DFT results

C15 TaCr2 was studied in DFT-PBEsol, where its density of states within about 0.2 eV of the Fermi level equals 0.962 states/eV per atom.

Within PET-OMat-S (machine-learned potential), Ti3V2C2N3 (space group No. 160) is found to have a shear modulus (Hill average) of 154.4 GPa, a Young's modulus (Hill average) of 388.2 GPa, an elastic constant C11 of 470.4 GPa, an elastic constant C12 of 160.3 GPa, an elastic constant C13 of 171.2 GPa and an elastic constant C33 of 452.7 GPa.

HfZrO4 (space group No. 65) (-1.5% (001) biaxial strain) was studied in DFT-PBEsol, where its computed smallest direct gap equals 3.724 eV.

Cu2AlGaS4 (space group I-4) (-3% biaxial strain in the (001) plane, other dimensions held) was studied in PBE0, where its computed band gap equals 3.43 eV.

Within DFT-PBE, HfTiC2 (space group P4/mmm) is found to have a bulk modulus of 239 GPa.

Within GW (G0W0@PBE), ZnO is found to have a computed band gap of 1.87 eV. Measurements on ZnO (P63mc) find a band gap of 3.37 eV (300 K).

Mg2CdCaS4 (space group No. 8) was studied in PET-MAD-S 1.6 (machine-learned potential), where its volume equals 25.3 Å³/atom.

Within LDA (VWN), Hf4ZrCN4 (space group No. 160) is found to have a computed band gap of 0.00 eV.

MgS (space group No. 186) was studied in r2SCAN+D3(BJ), where its computed band gap equals 4.22 eV.

Within DFT (LDA), NiRh2O4 (space group Fd-3m) (remark: not the ground state; doubtful: it includes the strain energy of another functional's geometry) is found to have a formation energy of -1.03 eV/atom.

AgCd (space group Pm-3m) was studied in PET-OMat-S (machine-learned potential), where its volume equals 19.5 Å³/atom. When AgCd (Pm-3m) is measured, the volume is 18.46 Å³/atom (diffraction).

Within revPBE, TiVGe2Si2 (space group No. 5) is found to have a density of states within about 0.2 eV of the Fermi level of 0.352 states/eV per atom.

Within DFT-r2SCAN, Sn4PtTe10 (space group No. 164) (pressure: 6 GPa) is found to have a computed band gap of 0.00 eV.

Within rigid-ion Morse (force field), CuFeSn2O6 (space group No. 146) (remark: without LO-TO splitting) is found to have a highest zone-center phonon of 794 cm-1.

Ti3NbSi8 (space group Cm) was studied in DFT-PBE, where its formation energy equals -0.53 eV/atom.

Within rev-vdW-DF2, T-phase BiFeO3 (pressure: 1 GPa) is found to have a largest spin moment on one atom of 3.643 μB. Experiment gives BiFeO3 (R3c) an ordered moment of 3.9 μB (for Fe, give or take 0.2, including the spin that spreads onto neighbouring oxygen, at 5 K, by inelastic neutron scattering, on a single crystal).

Within DFT-PBE, Ba2BiTaO6 (space group P4/mmm) (at 7.5 GPa) (remark: doubtful) is found to have a density of states within about 0.2 eV of the Fermi level of 0.094 states/eV per atom.

Within DFT-PBE, In2GaAs3 (space group I-4m2) is found to have a volume of 27.6 Å³/atom.

Within DFT-PBE, SnSiO4 (space group No. 22) is found to have a longest distance from O to its first shell of neighbours of 1.970 Å.

Within DFT-PBE, Er5Co2Al2 (space group No. 55) (remark: 4f levels left out) is found to have a computed gap between filled and empty bands at the mesh's k-points, which can be wider than the band gap (0 if under 0.1 eV) of 0.00 eV.

Within DFT-r2SCAN, Si2CGe (space group No. 115) is found to have a density of states within about 0.2 eV of the Fermi level of 0.111 states/eV per atom.

ZrTi3O8 (space group C222) (+2.4% biaxial strain in the (010) plane) was studied in DFT-PBE, where its electron effective mass equals 0.67 m_e.

Within DFT-PBE, NaBiZr2O6 (space group No. 99) is found to have a lattice constant a of 5.857 Å, a lattice constant c of 4.293 Å, a density of 5.756 g/cm³ and a mean distance to the nearest neighbour of 2.115 Å.

MoCoSi (space group No. 189) (+0.75% [11-20] uniaxial strain) was studied in DFT-PBE, where its mean transverse strain equals -0.234 %.